Simulation summary

Compound & Symmetry & System & Method & Volume [Å³/atom] & measured \\
\hline
CuVSSe & Pmm2, No. 25 & under biaxial strain of -0.5% in the (001) plane & PET-OMat-S (machine-learned potential) & 20.4 & - \\
Ru$_{2}$B$_{3}$ & P6$_{3}$/mmc, No. 194 & under biaxial strain of +0.5% in the (0001) plane & PET-MAD-S 1.6 (machine-learned potential) & 9.5 & unstrained Ru2B3 (P63/mmc): volume = 9.36 Å³/atom (diffraction) \\
Sn$_{2}$GeSi & R3m, No. 160 & under biaxial strain of +2.4% in the (0001) plane & LDA & 27.9 & - \\
wurtzite SiGe & - & - & PBE & 21.9 & - \\
TiNbWN$_{3}$ & P3m1, No. 156 & - & PBEsol & 9.9 & - \\
Mg$_{3}$Y$_{2}$As$_{4}$ & P-43m, No. 215 & under biaxial strain of -0.75% in the (001) plane & PBE & 29.1 & - \\
NbAg & P4/mmm, No. 123 & under biaxial strain of +1.5% in the (001) plane & PBEsol & 17.0 & - \\
cubic CaTiO3 & Pm-3m & - & MS2 & 11.5 & CaTiO3 (Pnma): volume = 11.18 Å³/atom (diffraction) \\